Relaxed structures from a DFT study of Au on Be's site in BeO (P63mc)

They can include metastable forms and reference structures, such as a clean host or a free molecule. Learned potentials proposed many of the starting structures, and made any amorphous part.

A periodic cell (AuBe111O112, charge -2, atomic moments summing to 0.7 μB), relaxed in r2SCAN:
224
Lattice="-1.3454 11.6517 -4.3705 -9.4179 6.991 4.3705 9.4179 -2.3303 8.741" pbc="T T T"
O -1.344 8.544 -2.717
O -2.707 10.858 -2.7
O 0.02 10.856 -2.699
O -4.06 13.202 -2.699
Be -1.344 10.113 -2.182
Be -2.715 12.416 -2.115
O 0.001 3.607 -0.739
O -1.402 5.535 -0.523
O -2.704 7.797 -0.53
O 0.002 7.791 -0.528
O -4.056 10.081 -0.526
O -1.345 10.107 -0.518
O 1.366 10.08 -0.523
O -5.408 12.423 -0.525
O -6.711 14.735 -0.531
O -2.803 12.365 -0.427
Be -1.34 3.925 -0.009
Be 0.001 6.229 -0.005
Be -2.712 6.25 0.01
Be -4.047 8.549 0.006
Be 1.359 8.545 0.006
Be -1.347 8.558 0.002
Be -5.383 10.876 0.002
Be -2.713 10.857 0.037
Be 0.023 10.856 0.036
Be -6.731 13.197 0.006
Be -4.064 13.198 0.036
Be -8.054 15.501 0.01
Au 0.004 1.558 0.109
O -6.689 8.572 1.595
O -8.032 10.897 1.594
O -1.345 13.205 1.641
O -4.037 3.887 1.655
O -1.351 3.914 1.672
O 1.354 3.913 1.673
O -5.385 6.217 1.661
O -2.702 6.232 1.664
O 0.003 6.226 1.658
O 2.708 6.23 1.666
O -4.028 8.55 1.654
O -1.34 8.545 1.657
O 1.354 8.545 1.66
O 4.045 8.555 1.661
O -5.366 10.886 1.652
O -2.688 10.858 1.682
O 0 10.856 1.682
O 2.681 10.881 1.653
O -9.419 13.203 1.659
O -6.72 13.212 1.655
O -4.05 13.219 1.68
O -8.066 15.518 1.665
O -5.383 15.541 1.652
Be -2.678 3.104 2.189
Be 2.679 3.1 2.189
Be -4.037 5.439 2.193
Be 1.354 5.45 2.192
Be 4.039 5.433 2.19
Be -1.349 5.452 2.192
Be -5.377 7.776 2.203
Be -2.689 7.777 2.193
Be 0.005 7.771 2.187
Be 2.702 7.776 2.196
Be -6.722 10.103 2.169
Be -4.034 10.1 2.198
Be -1.345 10.095 2.201
Be 1.345 10.1 2.199
Be 4.035 10.112 2.203
Be -8.063 12.432 2.204
Be -5.38 12.432 2.199
Be -2.676 12.439 2.163
Be -0.013 12.438 2.164
Be -9.418 14.759 2.193
Be -6.72 14.759 2.195
Be -4.042 14.765 2.197
Be -8.065 17.08 2.192
Be 1.37 0.763 2.253
Be 0.001 3.137 2.254
O 0 1.555 2.381
O -7.642 7.519 3.63
O 6.303 9.854 3.632
O 4.068 0.775 3.845
O 5.383 3.108 3.838
O -6.675 5.341 3.846
O -4.017 5.431 3.841
O 4.025 5.411 3.84
O -1.35 5.469 3.847
O 1.357 5.465 3.847
O 5.334 7.674 3.843
O -5.273 7.773 3.846
O -2.661 7.781 3.843
O 0.006 7.777 3.84
O 2.682 7.77 3.842
O -6.712 10.109 3.819
O -4.028 10.108 3.846
O -1.348 10.102 3.849
O 1.32 10.102 3.846
O 3.934 10.108 3.846
O -5.371 12.434 3.847
O -2.687 12.432 3.835
O -0.002 12.431 3.835
O -8.015 12.524 3.849
O -6.702 14.782 3.846
O -4.039 14.761 3.838
O 1.459 0.712 3.943
O -2.683 3.106 3.851
O 2.687 3.1 3.851
O 0.002 3.238 3.944
Be 0.001 1.554 4.165
Be 4.044 -0.776 4.376
Be 2.72 1.543 4.407
Be 5.392 1.556 4.372
Be -4.028 3.879 4.371
Be -1.351 3.916 4.405
Be 1.355 3.913 4.404
Be 4.028 3.871 4.373
Be -8.038 6.199 4.36
Be -5.372 6.21 4.363
Be -2.687 6.228 4.371
Be 0.005 6.223 4.372
Be 2.696 6.22 4.372
Be 5.368 6.181 4.376
Be -6.699 8.525 4.36
Be 4.035 8.547 4.362
Be 6.698 8.531 4.359
Be -4.001 8.554 4.38
Be -1.332 8.552 4.375
Be 1.347 8.551 4.372
Be -8.075 10.913 4.361
Be -5.385 10.875 4.371
Be -2.692 10.886 4.37
Be -0.009 10.884 4.37
Be 2.658 10.882 4.381
Be 5.357 10.858 4.361
Be -6.701 13.237 4.384
Be -4.029 13.206 4.371
Be -1.344 13.207 4.361
Be -5.367 15.55 4.38
O 6.693 -0.746 5.966
O 5.374 1.566 6.022
O -1.362 3.9 6.047
O 1.365 3.898 6.046
O 4.038 3.885 6.024
O 6.72 3.894 6.02
O -5.375 6.213 6.024
O -2.69 6.224 6.022
O 0.003 6.22 6.022
O 2.697 6.219 6.022
O 5.377 6.201 6.028
O -6.701 8.539 6.042
O -1.336 8.549 6.021
O 1.347 8.549 6.02
O 4.036 8.546 6.019
O -4.019 8.553 6.029
O -5.382 10.873 6.025
O -2.691 10.875 6.023
O -0.004 10.875 6.022
O 2.676 10.877 6.03
O -4.035 13.194 6.02
O -1.344 13.189 6.016
O 1.347 13.194 6.021
O -2.684 15.494 5.964
O 2.706 1.563 6.051
Be 6.728 0.784 6.541
Be 0.001 3.092 6.525
Be 2.698 7.773 6.547
Be -1.343 14.756 6.537
Be 4.038 0.781 6.568
Be 2.698 3.11 6.568
Be 5.381 3.113 6.562
Be 8.065 3.112 6.573
Be -4.036 5.441 6.553
Be -1.345 5.445 6.563
Be 1.35 5.443 6.562
Be 4.038 5.433 6.558
Be 6.726 5.444 6.56
Be -5.37 7.769 6.561
Be -2.686 7.775 6.552
Be 0.005 7.77 6.556
Be 5.378 7.761 6.56
Be -4.038 10.1 6.557
Be -1.346 10.104 6.553
Be 1.341 10.104 6.558
Be 4.028 10.1 6.561
Be -2.689 12.427 6.556
Be 0.001 12.427 6.559
Be 2.693 12.426 6.56
Be -4.028 14.753 6.569
O 4.029 0.785 8.216
O 6.715 0.791 8.191
O 0.002 3.099 8.18
O 2.697 3.106 8.208
O 5.37 3.119 8.214
O -4.03 5.441 8.198
O -1.344 5.444 8.2
O 1.348 5.442 8.199
O 4.036 5.431 8.201
O -2.687 7.778 8.185
O 0.002 7.774 8.194
O 2.695 7.773 8.183
O -1.347 10.105 8.196
O 1.337 10.104 8.2
O -2.69 12.415 8.207
O 0.001 12.414 8.212
O -1.343 14.74 8.188
Be 2.687 1.556 8.743
Be 5.385 1.557 8.741
Be -1.337 3.874 8.719
Be 1.341 3.872 8.719
Be -2.694 6.228 8.723
Be 0.003 6.218 8.745
Be 2.699 6.224 8.723
Be -1.351 8.553 8.723
Be 1.357 8.55 8.722
Be -2.69 10.874 8.744
Be -0.004 10.87 8.748
Be -1.344 13.207 8.738
Be 4.028 3.886 8.752
O 1.343 3.842 10.335
O -1.381 8.568 10.335
O 0.002 6.218 10.369
Be 2.687 3.099 10.942
Be -1.396 5.41 10.882
Be 1.4 5.408 10.881
Be 0.002 7.832 10.883

A periodic cell (AuBe111O112, atomic moments summing to 0.9 μB), relaxed in r2SCAN with forces of up to 0.14 eV/Å left:
224
Lattice="-1.3454 11.6517 -4.3705 -9.4179 6.991 4.3705 9.4179 -2.3303 8.741" pbc="T T T"
O -1.347 8.547 -2.721
O -2.702 10.869 -2.716
O 0.01 10.868 -2.716
O -4.046 13.197 -2.715
Be -1.347 10.101 -2.186
Be -2.735 12.402 -2.119
O 0 3.57 -0.65
O -1.396 5.536 -0.532
O -2.703 7.797 -0.534
O 0 7.796 -0.532
O -4.042 10.1 -0.532
O -1.347 10.109 -0.53
O 1.349 10.1 -0.532
O -5.382 12.422 -0.532
O -2.713 12.415 -0.487
O -6.707 14.733 -0.535
Au 0 1.554 -0.098
Be -1.38 3.989 -0.003
Be 0 6.25 -0.003
Be -2.717 6.257 0.007
Be -4.04 8.554 0
Be -1.348 8.558 0.001
Be 1.352 8.553 0.003
Be -5.38 10.876 0.001
Be -2.696 10.866 0.019
Be 0.003 10.865 0.018
Be -6.72 13.197 0
Be -4.046 13.205 0.019
Be -1.346 13.203 0.017
Be -8.048 15.491 0.006
Be -5.372 15.527 0
Be -9.345 17.782 -0.005
O -6.69 8.557 1.62
O -4.02 8.552 1.649
O -8.043 10.901 1.62
O 2.672 10.88 1.646
O -6.713 13.215 1.647
O -4.034 3.881 1.651
O -1.345 3.897 1.658
O 1.345 3.895 1.658
O -5.378 6.211 1.657
O -2.696 6.225 1.661
O 0.002 6.222 1.654
O 2.698 6.221 1.661
O -1.341 8.549 1.654
O 1.346 8.547 1.655
O 4.035 8.546 1.657
O -5.371 10.881 1.652
O -2.689 10.872 1.663
O -0.006 10.871 1.662
O -9.419 13.209 1.656
O -4.036 13.21 1.662
O -1.346 13.205 1.66
O -8.066 15.524 1.659
O -5.375 15.538 1.65
O 0 1.554 1.948
Be -2.688 3.105 2.185
Be 2.688 3.102 2.186
Be -4.03 5.434 2.19
Be 4.032 5.426 2.188
Be -1.346 5.453 2.192
Be 1.349 5.45 2.192
Be -5.348 7.768 2.188
Be -2.68 7.775 2.192
Be 0.002 7.773 2.188
Be 2.688 7.769 2.192
Be -6.717 10.104 2.175
Be -4.032 10.1 2.191
Be -1.347 10.097 2.195
Be 1.335 10.098 2.191
Be 4.002 10.101 2.188
Be -5.378 12.432 2.19
Be -2.691 12.428 2.19
Be -0.002 12.427 2.19
Be -8.055 12.458 2.188
Be -9.418 14.765 2.189
Be -6.716 14.764 2.19
Be -4.038 14.76 2.192
Be -8.06 17.079 2.188
Be 1.39 0.749 2.251
Be 0 3.159 2.253
O -7.673 7.535 3.719
O 6.326 9.866 3.718
O 4.041 0.776 3.839
O -2.681 3.102 3.841
O 2.682 3.097 3.842
O 5.378 3.104 3.836
O -6.668 5.345 3.836
O -4.01 5.424 3.838
O -1.339 5.44 3.845
O 1.343 5.436 3.844
O 4.017 5.406 3.838
O 5.323 7.673 3.835
O -5.271 7.763 3.837
O -2.658 7.769 3.842
O 0.002 7.766 3.841
O 2.67 7.756 3.841
O -6.723 10.1 3.828
O -4.028 10.103 3.841
O -1.35 10.098 3.843
O 1.313 10.096 3.84
O 3.928 10.093 3.836
O -5.374 12.433 3.839
O -2.689 12.429 3.839
O -0.004 12.427 3.838
O -8.022 12.526 3.838
O -6.709 14.787 3.841
O -4.038 14.759 3.835
O 1.367 0.763 3.883
O 0 3.13 3.887
Be 4.035 -0.775 4.37
Be 2.7 1.551 4.39
Be 5.381 1.556 4.37
Be -1.35 3.893 4.392
Be 1.351 3.89 4.391
Be 4.027 3.869 4.373
Be -5.351 6.196 4.365
Be -2.678 6.215 4.374
Be 0.003 6.215 4.377
Be 2.685 6.206 4.374
Be 5.358 6.168 4.374
Be -6.62 8.52 4.366
Be -3.987 8.548 4.377
Be -1.331 8.545 4.377
Be 1.337 8.543 4.375
Be 4.009 8.528 4.364
Be 6.654 8.461 4.365
Be -5.375 10.878 4.369
Be -2.69 10.877 4.374
Be -0.014 10.875 4.374
Be 2.642 10.876 4.376
Be 5.274 10.853 4.367
Be -8.038 10.979 4.368
Be -6.699 13.246 4.378
Be -4.033 13.203 4.37
Be -1.345 13.2 4.371
Be 1.341 13.203 4.37
Be -5.374 15.548 4.375
Be -2.69 15.521 4.358
O 6.69 -0.764 5.99
O 2.689 1.555 6.033
O 5.371 1.558 6.021
O -1.348 3.89 6.037
O 1.348 3.888 6.037
O 4.03 3.88 6.023
O 6.713 3.896 6.016
O -5.374 6.211 6.02
O -2.683 6.215 6.027
O 0.002 6.214 6.032
O 2.686 6.21 6.027
O 5.372 6.205 6.025
O -6.717 8.535 6.026
O -4.023 8.546 6.027
O -1.338 8.543 6.028
O 1.341 8.542 6.028
O 4.031 8.541 6.018
O -5.386 10.867 6.02
O -2.692 10.87 6.022
O -0.005 10.871 6.023
O 2.679 10.871 6.026
O -4.04 13.186 6.016
O -1.346 13.192 6.021
O 1.349 13.186 6.016
O -2.699 15.496 5.99
Be 6.718 0.783 6.545
Be -1.345 14.745 6.545
Be 4.031 0.778 6.56
Be 0 3.106 6.557
Be 2.692 3.106 6.563
Be 5.375 3.111 6.558
Be 8.054 3.137 6.559
Be -4.03 5.437 6.554
Be -1.342 5.441 6.567
Be 1.343 5.439 6.566
Be 4.032 5.431 6.558
Be 6.721 5.445 6.557
Be -5.366 7.763 6.559
Be -2.685 7.769 6.556
Be 0.001 7.765 6.564
Be 2.689 7.766 6.552
Be 5.369 7.757 6.558
Be -4.036 10.096 6.557
Be -1.346 10.098 6.556
Be 1.339 10.097 6.558
Be 4.022 10.091 6.558
Be -2.692 12.42 6.556
Be 0 12.419 6.558
Be 2.695 12.418 6.557
Be -4.052 14.728 6.557
O 4.026 0.779 8.208
O 6.723 0.78 8.199
O 0 3.1 8.198
O 2.692 3.104 8.206
O 5.372 3.114 8.21
O -4.035 5.442 8.201
O -1.34 5.442 8.226
O 1.339 5.441 8.226
O 4.036 5.434 8.204
O -2.693 7.772 8.198
O 0.001 7.762 8.225
O 2.696 7.77 8.196
O -1.347 10.1 8.202
O 1.344 10.099 8.204
O -2.693 12.416 8.206
O 0.003 12.415 8.209
O -1.346 14.752 8.198
Be 5.373 1.558 8.739
Be 1.345 3.868 8.729
Be 4.031 3.884 8.745
Be -2.702 6.225 8.728
Be 2.703 6.221 8.729
Be -1.357 8.553 8.729
Be 1.358 8.552 8.728
Be -2.694 10.872 8.739
Be -0.002 10.869 8.743
Be -1.345 13.194 8.738
Be 0 6.215 8.756
O 1.354 3.844 10.36
O -1.374 8.572 10.361
O 0 6.214 10.491
Be 2.707 3.075 10.928
Be -1.451 5.376 10.886
Be 1.451 5.375 10.886
Be 0 7.89 10.886

A periodic cell (AuBe111O112, charge +2, atomic moments summing to 0.9 μB), relaxed in r2SCAN with forces of up to 0.29 eV/Å left:
224
Lattice="-1.3454 11.6517 -4.3705 -9.4179 6.991 4.3705 9.4179 -2.3303 8.741" pbc="T T T"
O -1.345 8.552 -2.724
O -2.708 10.866 -2.716
O 0.016 10.867 -2.717
O -4.065 13.208 -2.7
Be -1.345 10.091 -2.173
Be -2.764 12.39 -2.131
O 0 3.455 -0.574
O -1.368 5.484 -0.536
O -2.692 7.782 -0.539
O 0.002 7.781 -0.535
O -4.04 10.1 -0.533
O -1.347 10.104 -0.536
O 1.346 10.1 -0.534
O -5.385 12.423 -0.527
O -2.7 12.423 -0.522
O -6.715 14.741 -0.533
Au 0.004 1.384 -0.225
Be -1.433 3.976 0.038
Be -2.712 6.247 0.005
Be 0.001 6.245 0.005
Be -4.03 8.551 -0.002
Be -1.344 8.552 0.002
Be 1.349 8.551 0.004
Be -5.377 10.877 0.003
Be -2.692 10.867 0.014
Be 0 10.866 0.013
Be -6.724 13.199 0.002
Be -4.045 13.205 0.015
Be -1.345 13.197 0.015
Be -8.048 15.496 0.007
Be -5.375 15.529 0.003
Be -9.316 17.753 0.038
O -1.336 8.549 1.649
O -6.688 8.557 1.622
O -4.011 8.553 1.644
O -8.06 10.876 1.637
O 2.665 10.882 1.644
O -4.039 3.886 1.651
O -1.352 3.882 1.659
O 1.353 3.882 1.66
O -5.373 6.218 1.655
O -2.686 6.218 1.654
O 0.002 6.214 1.654
O 2.691 6.214 1.656
O 1.342 8.547 1.653
O 4.027 8.548 1.655
O -5.375 10.878 1.653
O -2.688 10.877 1.653
O -0.009 10.879 1.651
O -9.419 13.206 1.654
O -6.719 13.206 1.651
O -4.035 13.205 1.655
O -1.347 13.208 1.651
O -8.065 15.528 1.655
O -5.378 15.534 1.651
O 0 1.514 1.759
Be 1.42 0.739 2.239
Be -2.708 3.111 2.207
Be 2.71 3.11 2.206
Be 0.001 3.163 2.22
Be -4.026 5.437 2.188
Be 4.033 5.43 2.188
Be -1.344 5.454 2.198
Be 1.348 5.453 2.199
Be -5.318 7.769 2.182
Be -2.67 7.775 2.186
Be 0.001 7.774 2.188
Be 2.678 7.768 2.187
Be -6.703 10.107 2.179
Be -4.023 10.104 2.188
Be -1.345 10.101 2.189
Be 1.324 10.101 2.186
Be 3.97 10.098 2.183
Be -5.375 12.431 2.188
Be -2.69 12.428 2.19
Be -0.005 12.428 2.19
Be -8.059 12.459 2.179
Be -9.415 14.765 2.188
Be -6.719 14.759 2.19
Be -4.042 14.752 2.187
Be -8.048 17.072 2.198
O 1.355 0.771 3.848
O 4.042 0.778 3.842
O -2.687 3.102 3.843
O 0.002 3.1 3.839
O 2.69 3.101 3.843
O 5.382 3.109 3.839
O -6.67 5.381 3.834
O -4.009 5.426 3.835
O -1.334 5.432 3.847
O 1.34 5.431 3.848
O 4.023 5.419 3.837
O -7.625 7.621 3.799
O 5.326 7.712 3.832
O -5.257 7.768 3.835
O -2.652 7.768 3.836
O 0.003 7.761 3.845
O 2.668 7.757 3.837
O 6.278 9.951 3.8
O -6.717 10.101 3.84
O -4.023 10.107 3.84
O -1.352 10.103 3.838
O 1.305 10.1 3.837
O 3.911 10.098 3.836
O -5.376 12.434 3.839
O -2.689 12.435 3.839
O -0.008 12.435 3.84
O -8.049 12.476 3.835
O -6.72 14.771 3.839
O -4.036 14.763 3.837
Be 4.031 -0.774 4.37
Be 2.7 1.554 4.386
Be 5.379 1.561 4.372
Be -1.349 3.878 4.374
Be 1.353 3.877 4.374
Be 4.035 3.876 4.375
Be -5.328 6.203 4.373
Be -2.678 6.217 4.365
Be 0.002 6.215 4.368
Be 2.689 6.209 4.366
Be 5.357 6.176 4.375
Be 6.627 8.432 4.409
Be 1.335 8.549 4.364
Be 3.986 8.534 4.372
Be -6.522 8.573 4.418
Be -3.963 8.555 4.377
Be -1.332 8.553 4.365
Be -5.352 10.892 4.373
Be -2.684 10.885 4.373
Be -0.021 10.881 4.373
Be 2.616 10.883 4.378
Be 5.176 10.903 4.419
Be -7.985 10.969 4.41
Be -6.702 13.236 4.378
Be -4.032 13.206 4.368
Be -1.348 13.204 4.374
Be 1.335 13.207 4.369
Be -5.382 15.543 4.37
Be -2.694 15.516 4.358
O 6.685 -0.765 5.995
O 2.686 1.556 6.026
O 5.374 1.558 6.025
O -1.347 3.88 6.021
O 1.345 3.879 6.021
O 4.032 3.881 6.024
O 6.721 3.891 6.018
O -5.372 6.215 6.021
O -2.69 6.216 6.019
O 2.692 6.212 6.02
O 5.375 6.208 6.022
O -6.698 8.547 6.038
O 1.343 8.55 6.02
O 4.028 8.545 6.021
O -4.016 8.55 6.027
O -1.341 8.553 6.021
O -5.378 10.873 6.02
O -2.69 10.882 6.025
O -0.008 10.882 6.026
O 2.671 10.876 6.029
O -4.043 13.195 6.018
O -1.348 13.217 6.032
O 1.347 13.197 6.02
O -2.71 15.52 6.011
O 0.001 6.214 6.065
Be 6.703 0.787 6.55
Be 8.058 3.139 6.549
Be -1.379 5.417 6.514
Be 1.38 5.416 6.514
Be 0 7.81 6.515
Be 2.688 7.77 6.549
Be -4.072 14.724 6.548
Be -1.346 14.76 6.547
Be 4.023 0.78 6.558
Be -0.001 3.101 6.555
Be 2.695 3.101 6.558
Be 5.375 3.112 6.556
Be -4.036 5.432 6.553
Be 4.039 5.429 6.555
Be 6.724 5.442 6.555
Be -5.347 7.764 6.573
Be -2.683 7.774 6.553
Be 5.357 7.751 6.568
Be -4.028 10.103 6.561
Be -1.349 10.111 6.556
Be 1.332 10.107 6.559
Be 4.002 10.092 6.574
Be -2.693 12.429 6.556
Be -0.002 12.43 6.557
Be 2.69 12.423 6.559
O 4.02 0.784 8.209
O 6.714 0.779 8.212
O -0.001 3.111 8.207
O 2.689 3.112 8.208
O 5.376 3.115 8.21
O -4.037 5.441 8.201
O -1.349 5.439 8.212
O 1.347 5.439 8.212
O 4.038 5.44 8.203
O -2.69 7.773 8.202
O -0.001 7.765 8.213
O 2.691 7.771 8.199
O -1.348 10.099 8.208
O 1.34 10.097 8.21
O -2.692 12.436 8.209
O -0.001 12.434 8.212
O -1.345 14.815 8.211
Be -0.001 6.212 8.307
Be 5.35 1.572 8.743
Be 1.346 3.864 8.728
Be 4.035 3.89 8.74
Be -2.718 6.232 8.723
Be 2.717 6.231 8.721
Be -1.365 8.556 8.729
Be 1.364 8.554 8.728
Be -2.694 10.877 8.739
Be -0.004 10.875 8.74
Be -1.346 13.192 8.746
O 1.362 3.868 10.38
O -1.358 8.548 10.379
Be 2.724 3.073 10.92
Be -1.525 5.36 10.882
Be 1.524 5.359 10.882
O 0 6.166 10.868
Be -0.001 7.902 10.891

A periodic cell (AuBe51O52, charge +2, net moment 1 μB), relaxed in HSE06 with forces of up to 0.11 eV/Å left:
104
Lattice="6.7271 6.991 0 -2.6908 9.3213 0 4.0363 2.3303 8.741" pbc="T T T"
Be 1.43 3.959 0.033
Be 5.279 6.123 0.028
Be 0.008 6.202 0.004
Be -1.266 8.444 0.035
Be 1.32 8.549 0.006
Be 3.849 8.587 0.045
Be 0.191 10.897 0.044
Be 2.737 10.898 0.001
Be 5.31 10.971 0.035
Be 1.345 13.189 0.005
O 0.003 6.21 1.649
O 2.683 6.223 1.647
O 5.363 6.214 1.649
O 4.04 13.221 1.643
O 1.347 3.879 1.653
O 4.033 3.881 1.695
O -1.338 8.539 1.652
O 6.725 8.499 1.726
O 1.334 8.553 1.655
O 4.011 8.553 1.667
O 0.021 10.874 1.667
O 2.707 10.881 1.653
O 5.38 10.879 1.654
Be 2.666 3.087 2.171
Be 1.341 5.451 2.19
Be 4.015 5.467 2.161
Be 5.316 7.743 2.231
Be 0.011 7.758 2.2
Be 2.665 7.774 2.202
Be -1.288 10.059 2.233
Be 1.368 10.092 2.202
Be 4.036 10.101 2.206
Be 6.719 10.143 2.208
Be 2.73 12.415 2.153
Be 5.389 12.443 2.191
Be 4.037 14.763 2.19
O 2.69 3.107 3.842
O 1.344 5.439 3.825
O 4.033 5.433 3.837
O 0.001 7.769 3.837
O 2.683 7.766 3.84
O 5.372 7.761 3.843
O 8.08 7.764 3.845
O 1.35 10.1 3.84
O 4.036 10.098 3.839
O 6.723 10.096 3.825
O 2.697 12.43 3.834
O 5.386 12.431 3.827
O 4.038 14.763 3.825
Be 4.04 3.879 3.943
Be 1.323 3.901 4.356
Be 2.67 6.222 4.36
Be 5.399 6.212 4.364
Be 1.341 8.545 4.376
Be 4.026 8.544 4.375
Be 6.724 8.544 4.372
Be 0.006 10.858 4.37
Be 2.693 10.858 4.363
Be 5.373 10.881 4.368
Be 4.062 13.219 4.351
Be 6.729 13.212 4.367
Be 5.387 15.527 4.375
O 2.688 6.217 6.003
O 5.392 6.205 6.005
O 4.036 8.533 6.018
O 6.723 8.548 6.016
O 9.396 8.532 6.013
O 1.341 8.561 6.027
O 2.7 10.862 6.009
O 5.368 10.884 6.013
O 8.035 10.89 5.99
O 4.072 13.215 5.99
O 6.746 13.219 6.015
O 5.379 15.529 6.021
O 4.034 3.825 6.515
Be 4.036 5.558 6.518
Be 8.044 7.74 6.547
Be 2.678 7.791 6.547
Be 5.387 7.778 6.543
Be 9.238 10.024 6.516
Be 1.34 10.108 6.544
Be 4.049 10.071 6.545
Be 6.681 10.102 6.548
Be 2.867 12.351 6.514
Be 5.431 12.434 6.547
Be 8.069 12.44 6.545
Be 4.052 14.754 6.547
Be 6.731 14.768 6.553
O 6.736 5.424 8.218
O 4.042 5.769 8.163
O 8.021 7.715 8.21
O 2.663 7.817 8.204
O 5.392 7.783 8.199
O 8.985 9.969 8.173
O 4.052 10.051 8.198
O 6.632 10.101 8.201
O 3.118 12.296 8.173
O 5.491 12.438 8.205
O 8.097 12.439 8.207
O 6.734 14.782 8.217
O 8.058 17.164 8.21
Au 4.033 3.72 8.504
Be 6.702 8.564 8.739
Be 8.062 15.571 8.74

A periodic cell (AuBe51O52, charge +1), relaxed in HSE06:
104
Lattice="6.7271 6.991 0 -2.6908 9.3213 0 4.0363 2.3303 8.741" pbc="T T T"
Be 1.4 3.988 0.012
Be 5.304 6.119 0.013
Be -1.287 8.44 0.017
Be 3.918 8.546 0.016
Be 0.123 10.848 0.014
Be 5.334 10.995 0.019
O 1.351 3.893 1.656
O 4.031 3.873 1.689
O 0.003 6.207 1.651
O 2.694 6.226 1.65
O 5.371 6.209 1.657
O -1.345 8.531 1.658
O 1.335 8.547 1.652
O 4.024 8.55 1.658
O 0.009 10.866 1.657
O 2.704 10.874 1.651
O 5.378 10.891 1.66
O 4.031 13.215 1.651
O 6.727 8.547 1.755
Be 2.663 3.085 2.158
Be 1.347 5.453 2.187
Be 4.024 5.462 2.157
Be 5.334 7.749 2.217
Be 0.005 7.757 2.192
Be 2.676 7.776 2.19
Be -1.304 10.062 2.217
Be 1.36 10.089 2.187
Be 4.041 10.099 2.193
Be 6.721 10.154 2.217
Be 2.721 12.41 2.152
Be 5.383 12.443 2.191
Be 4.034 14.759 2.189
O 2.69 3.105 3.838
O 1.346 5.441 3.828
O 4.034 5.433 3.838
O 0 7.765 3.835
O 2.688 7.769 3.832
O 5.375 7.764 3.841
O 8.078 7.761 3.841
O 1.347 10.095 3.829
O 4.038 10.097 3.835
O 6.726 10.107 3.841
O 2.69 12.427 3.836
O 5.381 12.433 3.834
O 4.036 14.759 3.831
Be 4.036 3.88 3.97
Be 1.333 3.902 4.368
Be 2.672 6.226 4.363
Be 5.399 6.216 4.369
Be 1.341 8.542 4.369
Be 4.03 8.544 4.375
Be 6.728 8.547 4.372
Be 0.005 10.855 4.367
Be 2.689 10.853 4.362
Be 5.372 10.882 4.374
Be 4.051 13.215 4.363
Be 6.728 13.209 4.369
Be 5.384 15.525 4.373
O 2.68 6.234 5.995
O 5.4 6.224 6
O 4.038 8.535 6.017
O 9.406 8.526 5.999
O 1.333 8.554 6.013
O 6.735 8.553 6.014
O 2.689 10.853 5.996
O 5.369 10.879 6.017
O 8.053 10.887 5.999
O 4.055 13.206 5.998
O 6.74 13.21 6.014
O 5.377 15.521 6.017
O 4.035 3.885 6.541
Be 1.336 10.098 6.549
Be 8.078 12.438 6.549
Be 4.036 5.61 6.564
Be 8.055 7.736 6.557
Be 2.671 7.799 6.554
Be 5.399 7.79 6.555
Be 9.267 10.015 6.566
Be 4.044 10.072 6.557
Be 6.698 10.105 6.555
Be 2.836 12.34 6.563
Be 5.416 12.429 6.554
Be 4.039 14.749 6.552
Be 6.727 14.758 6.554
O 6.714 5.406 8.21
O 4.036 5.898 8.156
O 8.027 7.677 8.212
O 2.637 7.85 8.203
O 5.433 7.826 8.201
O 9.017 9.87 8.156
O 4.061 10.024 8.202
O 6.651 10.116 8.2
O 3.084 12.193 8.155
O 5.478 12.431 8.204
O 8.106 12.432 8.201
O 6.724 14.759 8.213
O 8.053 17.117 8.202
Au 4.038 3.886 8.534
Be 4.05 8.526 8.737
Be 6.733 8.572 8.733
Be 5.356 10.87 8.738
Be 6.77 13.208 8.737
Be 5.366 15.493 8.74
Be 8.047 15.571 8.737
